Compound	Symmetry	Case	Method	Result	experiment
α′-FeCo	-	-	OFR2	cell volume per atom 11.1 Å³/atom	volume 11.66 Å³/atom (diffraction)
cubic Mn2VGe	F-43m, cubic	-	r2SCAN	maximum local magnetic moment 3.79 Bohr magnetons; saturation magnetisation μ_0M_s 1.02 T; abs((N_↑ − N_↓)/(N_↑ + N_↓)) at E_F 100 %	-
orthorhombic Ag4In	Pnma, orthorhombic	-	r2SCAN	average energy of a set of vacancies 0.62 eV	-
rhombohedral Hf26Zr13BN26	R3, rhombohedral	non-spin-polarized	r2SCAN	cell volume per atom 13.9 Å³/atom	-
Ag2BeSnS4	I-4	-	HSE06+D3	cell volume per atom 20.4 Å³/atom	-
orthorhombic Ba5Ga6O14	Cmc2_1, orthorhombic	-	HSE06	theoretical minimum direct energy gap 4.64 eV	-
Zr2Zn3Ga	Fmmm	-	r2SCAN	E_f -0.47 eV per atom	-
hexagonal La12Ni23Rh36Cu	P-6m2, hexagonal	-	r2SCAN	magnetic moment 0.00 Bohr magnetons per atom	-
cubic WAl	Fd-3m, cubic	-	r2SCAN	shear elastic modulus 58 GPa; Young modulus 160 GPa	-
trigonal Ag3BiSe3	P-31m, trigonal	-	r2SCAN+rVV10	magnetic moment 0.00 Bohr magnetons per atom	-
wurtz-stannite CZSiS	-	-	HSE06+D3	magnetic moment 0.00 Bohr magnetons per atom	-
CoSn-type PtTl	-	-	r2SCAN	cell volume per atom 21.9 Å³/atom	-
Ca5UN5	C2/m	(010) surface	r2SCAN+rVV10	ionization potential (IP) 2.43 eV	-
cubic Cs2LiTbCl6	Fm-3m, cubic	-	r2SCAN	shear elastic modulus 12 GPa; Young modulus 31 GPa	-
cubic Sc6Rh7Al16(100) surface	Fm-3m, cubic	-	r2SCAN+rVV10	γ_surf 2.01 J m-2	-
MgTiGa2	P4/mmm	-	r2SCAN	cell volume per atom 16.3 Å³/atom	-